| Compound | Space group | Case | Functional | Remark | Maximum zone-center phonon frequency (no LO-TO splitting) [cm⁻¹] | measured |
|---|---|---|---|---|---|---|
| Ni5Sn | Cmmm | - | DFT-PBEsol | without LO-TO splitting | 271 | - |
| L12-ordered Au3Cu | - | ε_biax = +2% in the (110) plane | HISS | without LO-TO splitting | 159 | - |
| Ta3P5 | Cmcm | -1.5% biaxial strain in the (010) plane | PET-MAD-S 1.6 (machine-learned potential) | without LO-TO splitting | 451 | - |
| delafossite AgInO2 | R-3m | -2% uniaxial strain along [11-20] | PET-OMat-S+D3(BJ) (machine-learned potential) | without LO-TO splitting | 586 | unstrained AgInO2 (3-layer polytype, R-3m): highest zone-centre phonon 614 cm⁻¹ (powder, Raman) |